Simulation summary

## monoclinic TlSbSe2 (space group P21/c, #14)
r2SCAN+rVV10 results
volume: 30 A^3/atom
measured: TlSbSe2 (Cmmm): volume = 28.21 Å³/atom (diffraction)

## monoclinic FePdF5 (space group P21/c, #14)
HSE06 hybrid DFT results
calculated minimum vertical gap between the valence and conduction bands: 4.06 eV

## tetragonal CsPb2Br5, gap: HSE06, wavelength: 589, thickness: 500
r2SCAN+rVV10 with independent particles and HSE06's gap, where absorption reaches 1 per μm results
remark: by direct transitions alone, 0.32 eV above the indirect gap
threshold energy hν for an absorption coefficient of 1 per micron: 4.19 eV

## NaBiS2 (space group Fd-3m)
DFT (PBE) results
volume: 24 A^3/atom

## tetragonal Ca2Ru3CuGe4 (space group P-4m2, #115)
PBEsol with the coupling to phonons results
electronic heat capacity coefficient γel: 20.96 mJ/(mol K²)

## bromargyrite (silver(I) bromide)
r2SCAN+rVV10 results
ρ: 6.60 g/cm^3
energy relative to competing phases: -143 meV atom⁻¹
measured: density = 6.473 g/cm³ (bromyrite, 298 K)

## monoclinic Si3O5(OH)2 (space group C2, #5)
DD-r2SCANH results
calculated Eg: 10.6 eV

## orthorhombic lithium metaborate (space group Pna21, #33)
HSE06, of the electrons alone, at long wavelengths results
index of refraction (n): 1.661
n_max − n_min: 0.011

## monoclinic TeS5 (space group C2, #5)
r2SCAN+rVV10 results
volume: 26 A^3/atom

## monoclinic BeH(BH4) (space group P21, #4)
DFT (PBE) results
enthalpy of formation: -0.1 eV/atom

## trigonal Hf3Rh3BiSb2 (space group P3m1, #156)
r2SCAN+D4 results
enthalpy of formation: -0.9 eV/atom

## monoclinic LiAgTe2F10 (space group C2/c, #15)
r2SCAN+D4 results
enthalpy of formation: -2.3 eV/atom

## cubic rubidium hexachloroplumbate (space group Fm-3m, #225)
r2SCAN meta-GGA results
clamped-ion permittivity ε∞ computed with the r2SCAN functional: 3.17

## tetragonal Cs4TeCl2 (space group P4/mmm, #123)
r2SCAN+rVV10 results
magnetic moment per atom: 0.0 Bohr magnetons per atom

## cubic PtCd4 (space group Im-3m, #229)
r2SCAN meta-GGA results
calculated Eg: 0.0 eV

## Co3ZnAl2 (space group P-3m1)
r2SCAN meta-GGA results
volume: 11 A^3/atom

## monoclinic LiMnAs (space group C2, #5)
r2SCAN meta-GGA results
ρ: 4.15 g/cm^3
energy relative to competing phases: 389 meV atom⁻¹
cohesive energy per atom: 2.88 eV/atom
density of states at the Fermi level: 0.28 per eV per atom
measured: LiMnAs (LiMnP type, P4/nmm): density = 4.02 g/cm³ (measured density)

## orthorhombic Gd3Pt4Si4 (space group Immm, #71)
r2SCAN meta-GGA results
ρ: 10.92 g/cm^3
energy relative to competing phases: 9 meV atom⁻¹
cohesive energy per atom: 6.04 eV/atom
density of states at the Fermi level: 0.56 per eV per atom

## VTeCl6 (space group P-31m)
r2SCAN+U results
magnetic moment per atom: 0.0 Bohr magnetons per atom

## monoclinic Cr2V3F12 (space group P2, #3)
r2SCAN+U results
calculated Eg: 0.7 eV

## orthorhombic barium ferrate (space group Pnma, #62)
r2SCANh results
magnetic moment per atom: 0.0 Bohr magnetons per atom

## tetragonal Mn3GaH (space group P4mm, #99)
r2SCAN meta-GGA results
volume: 11 A^3/atom

## CeB2C (space group R-3m)
DFT (PBE) results
ρ: 6.08 g/cm^3
energy relative to competing phases: -35 meV atom⁻¹
cohesive energy per atom: 6.71 eV/atom
density of states at the Fermi level: 0.50 per eV per atom

## tetragonal Li2MnO2 (space group P42/nmc, #137)
r2SCAN meta-GGA results
magnetic moment per atom: 0.0 Bohr magnetons per atom